Simulation summary

[MACE-MPA-0 (machine-learned potential)] Al6As2PSb3 (Cm, #8): E_f = -0.30 eV/atom
[PET-OMAD-S (machine-learned potential)] Sc2PtZn (Fm-3m): E_f = -0.85 eV/atom
[SevenNet-0 (machine-learned potential)] In4S3 (Pnnm, #58): E_f = -0.45 eV/atom
[SevenNet-l3i5 (machine-learned potential)] GaScO3 (C2/m, #12): E_f = -2.71 eV/atom
[GGA-PBEsol] SnPbSeS (I-4m2): E_f = -0.49 eV/atom
[GGA-PBEsol] Hf2Zr2Si4Se3S (I4mm, #107) (remark: doubtful: it includes the strain energy of another functional's geometry): E_f = -1.20 eV/atom
[SevenNet-0 (machine-learned potential)] La2InScO6 (R3, #146): E_f = -3.05 eV/atom
[PET-OMat-S (machine-learned potential)] Rb2PdTe2 (Immm, #71): E_f = -0.83 eV/atom
[r²SCAN] BaGa3Au2 (P-3m1, #164): E_f = -0.45 eV/atom
[AM05] CdHgSe2 (P3m1, #156) (remark: doubtful: it includes the strain energy of another functional's geometry): E_f = -0.40 eV/atom
[GGA-PBE] Td-WTe2 (remark: doubtful: it includes the strain energy of another functional's geometry): E_f = -0.06 eV/atom; vs experiment: formation enthalpy -38 kJ/mol (single crystal, 298.15 K, fluorine combustion calorimetry)
[PET-OMAD-S (machine-learned potential)] luzonite AlGa3As4 (P-43m, #215): E_f = -0.34 eV/atom
[r²SCAN] Ag3As (P6_3/mmc, #194) (remark: doubtful: it includes the strain energy of another functional's geometry): E_f = 0.09 eV/atom
[r²SCAN+rVV10] CoNi2Si6 (Immm): E_f = -0.43 eV/atom
[rev-vdW-DF2] GeSb2Se2Te2 (R3m, #160): E_f = -0.19 eV/atom
[r²SCAN+D3(BJ)] HgZn5S3Se3 (P3m1, #156) (remark: doubtful: it includes the strain energy of another functional's geometry): E_f = -0.77 eV/atom
[SevenNet-l3i5 (machine-learned potential)] Ga4AlP5 (Imm2, #44): E_f = -0.47 eV/atom
[PET-OMat-S (machine-learned potential)] Ca3SnH2 (Cmcm, #63): E_f = -0.64 eV/atom
[PET-OMAD-S (machine-learned potential)] PdS2 (Pbca, #61): E_f = -0.34 eV/atom; vs experiment: formation enthalpy -81 kJ/mol (298 K, thermochemical tables)
[rev-vdW-DF2] PbCd2Zn3Se6 (Cm, #8) (remark: doubtful: it includes the strain energy of another functional's geometry): E_f = -0.55 eV/atom
[MACE-MPA-0+D3(BJ) (machine-learned potential)] LaY2AlO6 (R3): E_f = -3.47 eV/atom
[PET-OMat-S (machine-learned potential)] PtNiGe2 (P2_1/m, #11): E_f = -0.38 eV/atom
[PBE+D3(BJ)] Cd3HgCl5Br3 (Cm, #8): E_f = -1.01 eV/atom
[MACE-MPA-0 (machine-learned potential)] Sr2TiSnO6 (P4mm, #99): E_f = -2.81 eV/atom
[MACE-MPA-0+D3(BJ) (machine-learned potential)] Cd2P3I (C2/c, #15): E_f = -0.31 eV/atom
[optB88-vdW] Ge2BiSb3Te8 (Cm, #8) (remark: doubtful: it includes the strain energy of another functional's geometry): E_f = -0.13 eV/atom
[SevenNet-l3i5 (machine-learned potential)] YAgF4 (R-3m): E_f = -3.08 eV/atom
[GGA-PBEsol] GaAl2N3 (Cm, #8): E_f = -1.22 eV/atom
[SevenNet-l3i5 (machine-learned potential)] Nb2Mo2Se6TeS (P3m1, #156) (remark: doubtful: it includes the strain energy of another functional's geometry): E_f = -0.68 eV/atom
[AM05] Cu2NiSn (Cmcm, #63): E_f = -0.06 eV/atom; vs experiment: Cu2NiSn (alloy, Fm-3m): formation enthalpy -56.39 kJ/mol (298 K, tin solution drop calorimetry)
[r²SCAN] V2NbC3 (P-3m1, #164): E_f = -0.58 eV/atom
[GGA-PBE] YAlGaN3 (Cc, #9) (remark: doubtful: it includes the strain energy of another functional's geometry): E_f = -1.04 eV/atom